Calculated properties

* W6C5 [C2/m]: PET-OMat-S (machine-learned potential) Hill-averaged shear modulus G_H 173.0 GPa, Young's modulus (Voigt–Reuss–Hill average) 445.3 GPa, Voigt-Reuss-Hill Poisson ratio ν_VRH 0.287, polycrystalline longitudinal sound velocity 6.036 km s⁻¹, polycrystalline transverse sound velocity 3.299 km s⁻¹, Debye temperature (elastic) 491.8 K
* Bi3SbS6 [R3m, rhombohedral]: SevenNet-0+D3(BJ) (machine-learned potential) Hill-averaged shear modulus G_H 14.55 GPa, Young's modulus (Voigt–Reuss–Hill average) 38.59 GPa, elastic tensor component C11 68.99 GPa, elastic tensor component C12 31.78 GPa, elastic tensor component C13 24.98 GPa, elastic tensor component C33 43.55 GPa
* chloromagnesite (MgCl2): PBE+D3(BJ) Hill-averaged shear modulus G_H 12.90 GPa, Young's modulus (Voigt–Reuss–Hill average) 32.53 GPa, elastic tensor component C11 73.09 GPa, elastic tensor component C12 18.60 GPa, elastic tensor component C13 7.55 GPa
* β-Si3N4, started as P63/m: PET-OMAD-S (machine-learned potential) Hill-averaged shear modulus G_H 107.6 GPa, Young's modulus (Voigt–Reuss–Hill average) 280.2 GPa, elastic tensor component C11 394.9 GPa, elastic tensor component C12 186.8 GPa, elastic tensor component C13 116.7 GPa, elastic tensor component C33 496.5 GPa; vs expt.: shear modulus = 120 GPa (ceramic, 298 K, hot-pressed with MgO sintering aid), Young's modulus = 300 GPa (ceramic, hot-pressed tool material), C11 = 438 GPa (β, gas-pressure sintered polycrystal, single-crystal constants derived from X-ray elastic constants via Kröner model, X-ray diffraction), C12 = 195 GPa (single crystal, Brillouin scattering), C13 = 120 GPa (β, whiskers), C33 = 600 GPa (β, whiskers)